Calculated properties

Compound, Symmetry, Case, experiment, Method, Remark, Result
In3BP4, "R3m, No. 160", lattice parameters set to Ga3BP4 values, -, hybrid DFT (HSE06), doubtful, calculated band gap 0.4 eV
KSeO2F, P21/m, +1.6% uniaxial strain along [100], -, DFT (PBEsol), -, atomic volume 18 Å3/atom
Cd2Zn4Se3Te3, "P3m1, No. 156", -, -, PET-OMAD-S (machine-learned potential), -, VRH shear modulus G 18.07 GPa; E_Hill 48.41 GPa; c11 77.93 GPa; c12 35.53 GPa; c13 33.18 GPa; c33 92.82 GPa
CaZrBi2, R-3m, +2.4% uniaxial strain along [1-100], -, hybrid DFT (HSE06), -, "density of states N(E) averaged over approximately EF ± 0.2 eV 0.179 states/eV per atom; mean carrier speed at the Fermi energy 6.315 10⁵ m/s; E_strain 2.942 meV atom⁻¹; σ (uniaxial, tension positive) 1.389 GPa"
Rb4SnP2, "R-3m, No. 166", -, -, SevenNet-0 (machine-learned potential), -, VRH shear modulus G 4.62 GPa; E_Hill 12.32 GPa; c11 18.78 GPa; c12 7.36 GPa; c13 7.78 GPa; c33 28.94 GPa
epsilon-Ag3Sn, Pmmn, +1% biaxial strain in the (001) plane, -, DFT (r2SCAN), -, density of states N(E) averaged over approximately EF ± 0.2 eV 0.241 states/eV per atom; E_strain 1.360 meV atom⁻¹; average in-plane stress (tensile positive) 1.063 GPa
LuAlNb2O8, "Cm, No. 8", -, -, DFT (PBEsol), -, θD from the mean sound velocity 425.0 K
Hf2CuIn, "P4/mmm, No. 123", -, -, DFT (PBEsol), -, softest optical mode frequency at q = 0 (negative if unstable) 75.51 cm^-1; phonon-limited basal-plane resistivity at 300 K 37.92 uOhm cm; c-axis ρe-ph at 300 K 52.31 uOhm cm; λ 0.476; electron mean free path at 300 K 4.221 nm
Hf2TiTe6, "P-3m1, No. 164", -, -, r2SCAN+D3(BJ), -, mass density 7.333 g/cm³; mean nearest-neighbour distance 2.842 angstrom; lattice constant a 3.905 angstrom; cell length c 20.07 angstrom; average of the 3 shortest interatomic distances from the Te site 2.842 angstrom
chalcopyrite ZnSnN2, -, (001) in-plane biaxial strain of +1%, -, PET-MAD-S 1.6 (machine-learned potential), -, softest optical mode frequency at q = 0 (negative if unstable) 148.3 cm^-1
cubic Rb2SiF6, Fm-3m, -, -, hybrid DFT (HSE06), -, calculated band gap 9.4 eV
ZrSn2O6, "P-31m, No. 162", -, -, vdW-DF3-opt1, -, bulk modulus K 191 GPa
Ta2Li, P21/m, at 20 GPa, -, DFT (PBEsol), -, density of states N(E) averaged over approximately EF ± 0.2 eV 0.789 states/eV per atom
CaHgCl2, "R-3m, No. 166", applied [0001]–[11-20] shear of +1.12%, -, hybrid DFT (HSE06), -, calculated band gap 3.6 eV
CaScAs, "P4/nmm, No. 129", -, -, MACE-MPA-0 (machine-learned potential), -, VRH shear modulus G 37.22 GPa; E_Hill 91.14 GPa; c11 107.7 GPa; c12 42.47 GPa; c13 30.28 GPa; c33 82.19 GPa
Sc2TiN3, P-3m1, -, -, WC, -, density of states N(E) averaged over approximately EF ± 0.2 eV 0.230 states/eV per atom
cubic BAs, -, -, volume 13.63 Å³/atom (diffraction), PBEsol+D3, -, atomic volume 14 Å3/atom
MnPb2, "I4/mcm, No. 140", -, -, PBEsol+DMFT, not the ground state, maximum long-time d-shell magnetic moment in the paramagnetic phase 3.636 μB; largest unscreened (instantaneous) d-shell local moment 3.751 μB
Y2IrRh, "Fm-3m, No. 225", -, -, DFT (PBEsol), -, electrical resistivity at 300 K 6 uOhm cm
Ca3SnF2, Cmcm, +1.6% biaxial strain in the (001) plane, -, hybrid DFT (HSE06), -, calculated band gap 1.6 eV
Al2ZrO5, "Cmcm, No. 63", -, -, r2SCAN+D3(BJ), -, calculated band gap 5.3 eV
Ba2MoCuN, "P4/mmm, No. 123", -, -, DFT (PBEsol), -, mass density 5.967 g/cm³; mean nearest-neighbour distance 2.599 angstrom; lattice constant a 5.646 angstrom; cell length c 3.913 angstrom; average of the 2 shortest interatomic distances from the Mo site 1.956 angstrom
Al4AsSb3, "Amm2, No. 38", at 2 gigapascals, -, DFT (PBEsol), -, calculated band gap 0.5 eV
Ge3Pb3C2, Cm, -, -, r2SCAN+SOC, -, atomic volume 22 Å3/atom